Simulation summary

crystal & symmetry & system & functional & remark & result & experimental value \\
\hline
In5Al2P4As3 & R3m, No. 160 & biaxial ε∥ = +2.4%, (0001) plane & r²SCAN & - & wavenumber of the lowest-lying optical phonon at the Brillouin zone centre (negative if imaginary) 31.07 cm⁻¹ & - \\
c-boron phosphide & - & - & r²SCAN & without LO-TO splitting & highest phonon wavenumber at q = 0 (without LO–TO splitting) 820 cm⁻¹ & highest zone-centre phonon = 794 cm⁻¹ (zinc blende, 300 K, Raman scattering) \\
Na2InGaSe4 & I-42m & - & PET-MAD-S 1.6 (machine-learned potential) & - & Hill shear modulus 7.72 GPa; isotropic Young's modulus in the Voigt–Reuss–Hill (VRH) scheme 21.54 GPa; c11 42.46 GPa; c12 36.91 GPa; c13 23.96 GPa; c33 55.90 GPa & - \\
ZnGa2Se2 & R-3m, No. 166 & - & PBEsol & - & bulk modulus 21 GPa & - \\